crystal & symmetry & system & method & remark & result & measured \\
\hline
LiFeP2O7 & P21 & -1% uniaxial strain along [001] & PBE & not the ground state & lattice parameter a 4.934 Å; b lattice parameter 8.269 Å; c-axis lattice parameter 6.972 Å; D$_{calc}$ 2.914 g/cc; mean NN distance 1.613 Å; minimum distance from P to its nearest neighbors 1.520 Å & LiFeP2O7 (P21): a = 4.823, b = 8.081, c = 6.942 Å (powder, diffraction, on the paper's own axes) \\
Co$_{2}$CuNi$_{2}$ & R$\bar{3}$m & - & EAM (force field) & - & average volume per atom 11.2 A^3/atom & - \\
δ′-NTi$_{2}$ & I4$_{1}$/amd & (001) plane strained biaxially by -1% & GFN1-xTB (tight binding) & - & E(ε) − E(0) 1.579 meV atom⁻¹; half-trace of the in-plane stress tensor (compression negative) -2.291 GPa & - \\
GeHgNi$_{4}$ & P$\bar{6}$m2 & - & PET-OMat-S (machine-learned potential) & - & lowest zone-center optical phonon frequency (negative if imaginary) -63.21 cm⁻¹ & - \\
LiV2O4 & Fd-3m & -3% uniaxial strain along [001] & PBEsol & - & average volume per atom 9.6 A^3/atom & unstrained LiV2O4 (Fd-3m): volume 10.00 Å³/atom (295 K, diffraction) \\
trigonal F$_{6}$Li$_{2}$Zr & - & - & PBEsol & - & static dielectric constant 9.7 & - \\
CaO$_{3}$Ti & Pm$\bar{3}$m & same cell size and shape as SrTiO$_{3}$ & PBEsol & without LO-TO splitting & maximum zone-center phonon frequency (no LO-TO splitting) 538 cm⁻¹ & - \\
rhombohedral graphite (C) & R-3m & +0.75% biaxial strain in the (0001) plane & GFN1-xTB (tight binding) & without LO-TO splitting & maximum zone-center phonon frequency (no LO-TO splitting) 1452 cm⁻¹ & unstrained C (diamond, Fd-3m): highest zone-centre phonon 1332.3 cm⁻¹ (Raman) \\
ordered Sn$_{0.6}$Ge$_{0.4}$ & P4/mbm & - & PBE & - & D$_{calc}$ 6.726 g/cc; mean NN distance 3.040 Å; lattice parameter a 8.021 Å; c-axis lattice parameter 3.848 Å; mean distance between the Sn site and its first-shell neighbors 3.413 Å & - \\
spinel Li$_{2}$MoO$_{4}$ & - & - & PET-OMAD-S (machine-learned potential) & - & polycrystalline longitudinal elastic wave velocity v$_{l}$ 5.966 km/s; transverse acoustic velocity v$_{T}$ in polycrystalline form 3.364 km/s; Θ$_{D}$ (elastic) 507.9 K & - \\
Ga3AlO6 & Cm & +3% shear strain between [100] and [010] & PBE & - & mean NN distance 1.877 Å; minimum distance from Al to its nearest neighbors 1.888 Å; largest Al–ligand distance in the first coordination shell 2.057 Å & - \\
MoN$_{4}$W$_{2}$Zr & P2/m & biaxially strained by -3% in the (001) plane, cell otherwise fixed & PBE & - & theoretical energy band gap 0.00 eV & - \\
FePd$_{9}$ & P$\bar{6}$m2 & - & PBE & - & average volume per atom 15.1 A^3/atom & - \\
Cu3Sn4O12 & Im-3 & - & PBEsol & - & heat of formation -1.26 eV atom⁻¹ & - \\
Ge$_{2}$NiPd & P2$_{1}$/m & (001) plane strained biaxially by +0.5% & PET-MAD-S 1.6 (machine-learned potential) & - & average volume per atom 14.8 A^3/atom & - \\
WC-type TaC & P-6m2 & - & PBE & - & lowest zone-center optical phonon frequency (negative if imaginary) 490.0 cm⁻¹ & - \\
CuPt-ordered In$_{0.5}$Al$_{0.5}$P & - & ε_[11$\bar{2}$0] = +0.75%, uniaxial & HSE06@PBE & - & theoretical energy band gap 2.06 eV & In0.5Al0.5P (zincblende random alloy, F-43m): smallest direct gap 2.6 eV (film, low-temperature optical absorption) \\
MnRuPtPd & Pmmm & on the lattice of MnFePtPd & PBE & doubtful & DOS within ~0.2 eV of E$_{F}$ 1.158 states/eV per atom; ⟨v$_{F}$⟩ 3.039 10⁵ m/s; spin polarisation of the electronic states near the Fermi level 33.89 %; largest on-site spin moment 3.320 Bohr magnetons & - \\
CsCu3S2 & P-3m1 & -1.5% uniaxial strain along [1-100] & PBE & - & theoretical minimum vertical band gap 1.825 eV & - \\
Cu$_{2}$NiO$_{4}$ & I4$_{1}$/a & - & PBE & - & DOS within ~0.4 eV of E$_{F}$ 0.540 states/eV per atom & - \\
Ba4AlFeNb2O12 & Amm2 & - & HSE06 & - & largest on-site spin moment 4.196 Bohr magnetons & - \\
ordered Si$_{0.375}$Ge$_{0.625}$ & Pm & - & r²SCAN & - & average volume per atom 21.7 A^3/atom & - \\
L12 FePd$_{3}$ & Pm$\bar{3}$m & - & WC & - & net magnetic moment μ 1.06 Bohr magnetons per atom & saturation moment per atom 1.09 μB (Cu3Au type, 0 K, ordered state) \\
Ba$_{2}$LiO$_{4}$Sc & P4/mmm & - & SevenNet-0 (machine-learned potential) & - & K$_{0}$ 67 GPa & - \\
Li2SrGa2 & I4/mmm & +3% biaxial strain in the (001) plane, other dimensions held & PBE & - & lowest zone-center optical phonon frequency (negative if imaginary) 72.94 cm⁻¹ & - \\
ordered W$_{0.5}$Mo$_{0.5}$Se$_{2}$ & P$\bar{3}$m1 & - & r2SCAN+rVV10 & - & theoretical minimum vertical band gap 1.426 eV & W0.5Mo0.5Se2 (alloy, P63/mmc): smallest direct gap 1.6 eV (80 K, reflectance) \\
Pt4S3Se3Te2 & Pm & +1.5% uniaxial strain along [100] & PBE+D3(BJ) & - & lattice parameter a 4.939 Å; b lattice parameter 3.758 Å; c-axis lattice parameter 13.03 Å; D$_{calc}$ 9.395 g/cc; mean NN distance 2.489 Å; minimum distance from Te to its nearest neighbors 2.636 Å & - \\
Si$_{4}$Ti$_{3}$V & Pmmm & ε_[100] = +2.4%, uniaxial & PW91 & - & DOS within ~0.2 eV of E$_{F}$ 0.679 states/eV per atom & - \\
WMoSe2Te2 & P3m1 & -0.75% uniaxial strain along [11-20] & GW (G0W0 from PBE) & - & theoretical minimum vertical band gap 1.555 eV & - \\
Sr2SnFeO6 & Fm-3m & - & LAK & - & DOS within ~0.2 eV of E$_{F}$ 0.145 states/eV per atom; spin polarisation of the electronic states near the Fermi level 99.35 %; largest on-site spin moment 3.624 Bohr magnetons & - \\
ClOPr & P4/nmm & (001) plane strained biaxially by -1.5% & LDA & - & average volume per atom 16.9 A^3/atom & unstrained ClOPr (P4/nmm): volume 18.63 Å³/atom (diffraction) \\
Bi4P3Cl3 & C2/m & - & PBE+D3(BJ) & - & DOS within ~0.2 eV of E$_{F}$ 0.290 states/eV per atom & - \\